Calculated properties

1. monoclinic CuAgHgSnSe₂Te₂ (space group C2), +1.6% (010) biaxial strain, out-of-plane dimension fixed: r2SCAN (remark: without LO-TO splitting) top zone-centre optical mode 195 1/cm
2. rhombohedral BaTiO3 (space group R3m): PET-OMAD-S (machine-learned potential) (remark: without LO-TO splitting) top zone-centre optical mode 513 1/cm [measured: highest zone-centre phonon 522 cm⁻¹ (single crystal, Raman scattering)]
3. rhombohedral MgZn₄SSe₄ (space group R3m), P = 1.5 GPa: PBEsol (remark: without LO-TO splitting) top zone-centre optical mode 345 1/cm
4. Ti2Ag (space group I4/mmm), +2% uniaxial strain along [100]: EAM (force field) (remark: without LO-TO splitting) top zone-centre optical mode 242 1/cm
5. cubic HfAu₃S₄ (space group P-43m): vdW-DF2 (remark: without LO-TO splitting) top zone-centre optical mode 308 1/cm
6. tetragonal Mg₅SeTe₄ (space group I-4m2), under biaxial strain of -3% in the (001) plane: PBEsol (remark: without LO-TO splitting) top zone-centre optical mode 306 1/cm
7. monoclinic SrIn₂I₄ (space group C2/m), P = 4 GPa: PBEsol (remark: without LO-TO splitting) top zone-centre optical mode 150 1/cm
8. orthorhombic InS (indium monosulfide) (space group Pnnm): r2SCAN (remark: without LO-TO splitting) top zone-centre optical mode 338 1/cm [measured: highest zone-centre phonon 317.6 cm⁻¹ (single crystal, 300 K, Raman scattering)]
9. monoclinic VPt₂Ni₂ (space group C2/m): HSE06 (remark: without LO-TO splitting) top zone-centre optical mode 241 1/cm
10. monoclinic Rb₂AuAgTe₂ (space group C2/m), using the Rb₂AuAgSe₂ cell parameters: PBEsol (remark: without LO-TO splitting) top zone-centre optical mode 239 1/cm
11. monoclinic NbNi₄Ga (space group C2/m), under biaxial strain of -2% in the (010) plane: r2SCAN (remark: without LO-TO splitting) top zone-centre optical mode 322 1/cm
12. FeCo3Ga4 (space group P4/mmm): r2SCAN (remark: doubtful: the cells may be in different spin or electronic states, so their differences needn't come from the stated change; without LO-TO splitting) top zone-centre optical mode 255 1/cm
13. tetragonal YNiHgGe₂ (space group I-4m2): HISS (remark: without LO-TO splitting) top zone-centre optical mode 292 1/cm
14. Ga3AlAs3N (space group Pmm2), on the lattice of Ga3AlP3N: PET-OMat-S (machine-learned potential) (remark: without LO-TO splitting) top zone-centre optical mode 523 1/cm
15. orthorhombic TiAg (space group Pmma), under biaxial strain of -1.2% in the (010) plane: r2SCAN (remark: without LO-TO splitting) top zone-centre optical mode 231 1/cm
16. fluorite-type PtIn₂, +1.5% [110] uniaxial strain: WC (remark: without LO-TO splitting) top zone-centre optical mode 139 1/cm
17. trigonal V₄In₂CO (space group P-3m1): PBEsol (remark: without LO-TO splitting) top zone-centre optical mode 693 1/cm
18. tetragonal Cu₂Bi₂O₂SSe (space group P4mm), +1.2% [001] uniaxial strain: r2SCAN+D3(BJ) (remark: without LO-TO splitting) top zone-centre optical mode 443 1/cm
19. 2Ha-tantalum diselenide, +1.6% [1-100] uniaxial strain: rVV10 (remark: without LO-TO splitting) top zone-centre optical mode 246 1/cm
20. tetragonal MgPtPd₂ (space group P4/mmm): LDA (remark: without LO-TO splitting) top zone-centre optical mode 280 1/cm
21. Mg2SiO4 (space group Fd-3m), -3.6% biaxial strain in the (001) plane: PBEsol (remark: without LO-TO splitting) top zone-centre optical mode 863 1/cm [measured: unstrained Mg2SiO4 (Fd-3m): highest zone-centre phonon 834 cm⁻¹ (Raman)]
22. hexagonal InFeO3 (space group P63/mmc), at 6 GPa: MACE-MPA-0 (machine-learned potential) (remark: not the ground state; without LO-TO splitting) top zone-centre optical mode 563 1/cm
23. trigonal Ba₃ZrSn₂O₉ (space group P-3m1): PET-MAD-S 1.6 (machine-learned potential) (remark: without LO-TO splitting) top zone-centre optical mode 777 1/cm
24. 1T-PtS2 (space group P-3m1), +1.12% shear strain between [1-100] and [0001]: r2SCAN+D3(BJ) (remark: without LO-TO splitting) top zone-centre optical mode 346 1/cm [measured: PtS2 (P-3m1): highest zone-centre phonon 343 cm⁻¹ (film, Raman)]